Simulation summary

TiF3, ultrathin sheet, biaxial strain ε∥ = +1% | HSEsol | calculated bandgap energy 2.73 eV
Hf3Ti2Ga3 (P63/mcm), under biaxial strain of +1.2% in the (0001) plane | DFT-r2SCAN | strain energy 4.827 meV atom⁻¹ | mean biaxial stress (tension positive) 3.730 GPa
Pd5AlI2, ultrathin sheet, +1.5% in-plane uniaxial strain perpendicular to the shortest lattice vector | DFT-PBEsol (remark: doubtful) | DOS within ~0.2 eV of EF 0.341 states/eV per atom
W2NiCuAl4 (P4/mmm), -0.8% biaxial strain in the (001) plane | DFT-PBEsol | mean atomic volume 13.8 A^3/atom
NbMoSSe3 (P3m1) | PET-MAD-S 1.6 (machine-learned potential) (remark: doubtful: it includes the strain energy of another functional's geometry) | ΔEf -0.89 eV atom⁻¹
MnRuCo2Ge2 (P-3m1) | DFT-PBE | DOS within ~0.2 eV of EF 0.439 states/eV per atom | spin polarization P close to the Fermi level 73.44 % | max. atomic spin moment ms 3.018 Bohr magnetons
ordered Sn0.5Ge0.5 (Pmma), uniaxially strained by -0.8% along [100] | DFT-PBEsol | calculated bandgap energy 0.00 eV
InGaAlAs3 (P3m1) | HSE03 | calculated direct band gap 0.828 eV
NaInTe2 (I4/mcm) | HSE06@PBE | calculated bandgap energy 1.20 eV
Al2CO (R3m) | DFT-PBE (remark: without LO-TO splitting) | highest-frequency Γ mode without LO–TO splitting 759 cm-1
wurtzite InAs | DFT-PBE | mean atomic volume 29.5 A^3/atom [measured: InAs (F-43m): volume 27.79 Å³/atom (diffraction)]
Sr2ZrTiO6 (I4/m) | GW (G0W0@PBE) | calculated bandgap energy 4.21 eV